Calculated properties

compound; space group; system; method; result; experimental value
LiMoOsAl; F-43m, no. 216; biaxial ε∥ = -2.4%, (001) plane; PET-OMat-S (machine-learned potential); "strain energy Es 12.60 meV per atom; mean in-plane stress (negative in compression) -5.994 GPa"; -
SrPbP; P4/nmm; -; r2SCAN+SOC; density of states within about 0.2 eV of the Fermi energy 0.291 states/eV per atom; -
Y2Mn2CoRuGe4; C222, no. 21; -; r2SCAN+rVV10; total magnetic moment per atom 0.70 Bohr magnetons per atom; -
Cr3Si; Fm-3m, no. 225; in the Co3Si lattice; LDA; total magnetic moment per atom 0.00 Bohr magnetons per atom; -
TaPt2SSe5; P3m1, no. 156; under 1 GPa pressure; rVV10; atomic volume 21.6 Å³ per atom; -
monoclinic SrC2; -; -; HSE06; "mass per unit volume 3.210 g/cm3; average nearest-neighbour interatomic distance 1.749 angstrom; a-axis lattice constant 7.047 angstrom; b lattice parameter 4.468 angstrom; length of lattice vector c 7.683 angstrom; angle between the a and c axes of the conventional cell 107.3 deg"; "a = 7.045, b = 4.468, c = 7.684 Å (powder X-ray diffraction, on the paper's own axes); SrC2 (I4/mmm): density 3.19 g/cm³ (pycnometry)"
Rb2SnH6; Fm-3m, no. 225; -; PBEsol; softest optical mode frequency at q = 0 (negative if unstable) 77.89 1/cm; -
HfRhBi; F-43m; -; r2SCAN; atomic volume 21.6 Å³ per atom; -
NbAl5; Amm2; -; PBEsol+DMFT; calculated electronic band gap 0.00 eV; -
LaZnGaAl2; Imm2, no. 44; -; r2SCAN; "electron-phonon coupling constant λ 0.278; electron MFP at 300 K 11.05 nm"; -
ZnAlBSe4; I-4, no. 82; -; LDA+U; harmonic average of the effective mass of holes over crystal directions 0.850 m_e; -
Pd2Ni4Zn5Cd; I4/mmm; -; PBEsol; bulk modulus B 163 GPa; -
GeS2; P3121, no. 152; biaxial ε∥ = +1.5%, (0001) plane; CHGNet 0.3.0 (machine-learned potential); atomic volume 23.8 Å³ per atom; unstrained GeS2 (I-42d): volume 22.88 Å³/atom (diffraction)
Ta6AlSi; Pm-3; -; r2SCAN; atomic volume 17.0 Å³ per atom; -
A15 Ti3Ir; -; -; PET-MAD-S 1.6 (machine-learned potential); atomic volume 15.6 Å³ per atom; volume 15.71 Å³/atom (diffraction)
ordered Mg0.125Cd0.25Zn0.625O; P3m1, no. 156; -; PET-OMat-S+D3(BJ) (machine-learned potential); "softest optical mode frequency at q = 0 (negative if unstable) 29.95 1/cm; Tr(κL)/3 at 300 K 12.23 W/(m·K); basal-plane (⊥ c) lattice thermal conductivity at T = 300 K 15.31 W/(m·K); lattice thermal conductivity in the c direction at 300 K 6.063 W/(m·K); average lattice thermal conductivity of the isotopically pure crystal at 300 K 12.99 W/(m·K)"; -